Task: estimate the r²SCAN+rVV10 result for Cu (110)/Y2Ti2O7 (110), lattice match 2 (remark: this method failed a lab check: work of separation).
Answer: work of interfacial separation 1.02 J m⁻²

Task: estimate the r²SCAN+rVV10 result for rock-salt ScBi in No. 225.
Answer: shear modulus μ 38 GPa and Young's modulus (Y) 95 GPa

Task: estimate the r²SCAN+rVV10 result for P-4m2 InGaP2(100) [zincblende (110)] on F-43m BAs(110).
Answer: work of interfacial separation 1.26 J m⁻², shortest nearest-neighbor distance across the interface 1.95 Å and potential step due to the interface dipole 0.0179 eV

Task: estimate the r²SCAN+rVV10 result for P63/mmc Zr2InN(0001) on I41/amd Sn(110), fit 4.
Answer: work of interfacial separation 3.02 J m⁻², shortest nearest-neighbor distance across the interface 2.89 Å and ΔΦ (Zr2InN relative to Sn) 0.0590 eV

Q: What does r²SCAN give for MnFeGa in P63/mmc?
A: The theoretical electronic band gap is 0.00 eV.

Task: estimate the r²SCAN+rVV10 with HSE06 band edges result for Mg3Nb6O11 (10-10) with a tetragonal HfO2 (101) overlayer.
Answer: valence band offset Ev(HfO2) − Ev(Mg3Nb6O11) -3.73 eV and conduction band offset Ec(HfO2) − Ec(Mg3Nb6O11) 1.40 eV

Task: estimate the r²SCAN+rVV10 with HSE06 band edges result for P63/mmc NbSe2(0001) on Fm-3m BaF2(110) (remark: this method failed a lab check: a barrier's change between two metals on one substrate).
Answer: electron Schottky barrier 6.11 eV and hole Schottky barrier 2.72 eV

Task: estimate the r²SCAN+rVV10 result for P42/mnm GeO2(110) on F-43m GaAs(110).
Answer: work of interfacial separation 0.666 J m⁻², shortest nearest-neighbor distance across the interface 1.90 Å and potential step due to the interface dipole 1.90 eV

Task: estimate the r²SCAN+rVV10 result for hexagonal NbN (10-12)/NiO (100).
Answer: shortest nearest-neighbor distance across the interface 2.03 Å and potential step due to the interface dipole 0.0167 eV

Q: What does r²SCAN+rVV10 give for BaHBr (001)/BaHCl (001)?
A: The work of interfacial separation is 0.565 J m⁻², the shortest nearest-neighbor distance across the interface is 3.32 Å and the potential step due to the interface dipole is 0.518 eV.

Task: estimate the r²SCAN+rVV10 with HSE06 band edges result for a bilayer with PtO2 on top of InSe (remark: this method failed a lab check: barrier for holes).
Answer: valence band offset Ev(InSe) − Ev(PtO2) 1.67 eV

Q: What does r²SCAN+rVV10 give for PtCoO2 (0001)/Sr2GeSe4 (010)?
A: The shortest nearest-neighbor distance across the interface is 2.34 Å and the potential step due to the interface dipole is 2.62 eV.

Q: What does r²SCAN+rVV10 give for Fd-3m TiW(110) [bcc (110)] on P-4m2 CdZnTe2(100) [zincblende (110)] (remark: this method failed a lab check: work of separation)?
A: The work of interfacial separation is 2.18 J m⁻².

Q: What does r²SCAN+rVV10 give for YZn (111)/TiGe2 (010)?
A: The work of interfacial separation is 2.81 J m⁻², the shortest nearest-neighbor distance across the interface is 2.84 Å and the ΔΦ (YZn relative to TiGe2) is -2.09 eV.

Q: What does r²SCAN+rVV10 with HSE06 band edges give for LaCuOSe (100) with a GaSb (110) overlayer?
A: The valence band offset Ev(GaSb) − Ev(LaCuOSe) is 0.646 eV and the conduction band offset Ec(GaSb) − Ec(LaCuOSe) is -1.36 eV.

Q: What does r²SCAN give for ScSe2 in No. 12?
A: The theoretical smallest direct band-gap energy Eg,dir is 1.07 eV.

Task: estimate the r²SCAN+rVV10 result for P-3m1 Ag2BaS2(0001) on P63mc CdSe(0001)A.
Answer: work of interfacial separation 0.777 J m⁻², shortest nearest-neighbor distance across the interface 2.73 Å and potential step due to the interface dipole -0.414 eV

Task: estimate the r²SCAN+rVV10 result for rhombohedral InSe (0001)/hexagonal MoTe2 (0001), lattice match 2.
Answer: work of interfacial separation 0.246 J m⁻², shortest nearest-neighbor distance across the interface 3.68 Å and potential step due to the interface dipole 0.0773 eV

Q: What does r²SCAN+rVV10 give for Fm-3m TiC(100) on R-3m CuAlO2(11-20) (remark: this method failed a lab check: work of separation)?
A: The work of interfacial separation is 1.03 J m⁻².

Task: estimate the r²SCAN+rVV10 with HSE06 band edges result for a bilayer with MgBr2 on top of GaSe (remark: this method failed a lab check: barrier for holes).
Answer: valence band offset Ev(GaSe) − Ev(MgBr2) 1.73 eV

Task: estimate the r²SCAN+rVV10 result for Mg (0001) on HfN (001).
Answer: work of separation (WoS) 1.52 J m⁻², min(W_sep, 2γ_metal) 1.33 J m⁻², wetting angle 0 degrees and interface spacing 2.74 Å

Task: estimate the HSE06+SOC result for a HgMgTe (Hg content 6.25%)/CdTe heterostructure, strained to CdTe (001).
Answer: conduction band offset Ec(CdTe) − Ec(Hg0.0625Mg0.9375Te) -0.865 eV, valence band offset Ev(Hg0.0625Mg0.9375Te) − Ev(CdTe) -0.551 eV, theoretical band gap Eg of Hg0.0625Mg0.9375Te 2.68 eV and theoretical band gap Eg of CdTe 1.27 eV

Task: estimate the r²SCAN+rVV10 result for Sn (110)/YGe (010).
Answer: work of interfacial separation 1.65 J m⁻², shortest nearest-neighbor distance across the interface 3.11 Å and ΔΦ (Sn relative to YGe) 1.93 eV

Task: estimate the r²SCAN+rVV10 with HSE06 band edges result for Pnma CaTiO3(010) on Fm-3m LiBr(100).
Answer: valence band offset Ev(CaTiO3) − Ev(LiBr) -0.891 eV and conduction band offset Ec(CaTiO3) − Ec(LiBr) -3.10 eV

Task: estimate the r²SCAN result for BiAsO4 in P21/c.
Answer: mean atomic volume 13.5 A^3/atom
In experiments on it, the volume is 13.35 Å³/atom (diffraction).

Q: What does r²SCAN+rVV10 give for NiSi (011)/Bi (01-12)?
A: The work of interfacial separation is 1.32 J m⁻², the shortest nearest-neighbor distance across the interface is 2.65 Å and the ΔΦ (NiSi relative to Bi) is 0.762 eV.

Q: What does r²SCAN+rVV10 give for TaP (101)/YScO3 (001)?
A: The shortest nearest-neighbor distance across the interface is 2.01 Å and the potential step due to the interface dipole is 1.41 eV.

Q: What does HSE06+SOC give for an InAs/Zn0.5Cd0.5S0.1875Se0.375Te0.4375 heterostructure, strained to InAs (110) (remark: this method failed a lab check: barrier for electrons)?
A: The conduction band offset Ec(Zn0.5Cd0.5S0.1875Se0.375Te0.4375) − Ec(InAs) is 0.585 eV.

Task: estimate the r²SCAN+rVV10 result for Im-3m Li(110) on I4/mcm Nb5Si3(110), fit 4.
Answer: work of interfacial separation 2.37 J m⁻², shortest nearest-neighbor distance across the interface 2.52 Å and ΔΦ (Li relative to Nb5Si3) -1.63 eV

Q: What does r²SCAN+rVV10 give for HfSiS (001)/ZnF2 (100) (remark: this method failed a lab check: work of separation)?
A: The work of interfacial separation is 0.661 J m⁻².

Task: estimate the r²SCAN+rVV10 result for CaMg2N2 (0001)/InP (100).
Answer: work of interfacial separation 1.01 J m⁻², shortest nearest-neighbor distance across the interface 2.20 Å and potential step due to the interface dipole -1.75 eV

Q: What does r²SCAN+rVV10 give for PbZrO3 (001)/Ba2MgWO6 (100)?
A: The work of interfacial separation is 2.58 J m⁻², the shortest nearest-neighbor distance across the interface is 2.04 Å and the potential step due to the interface dipole is 2.09 eV.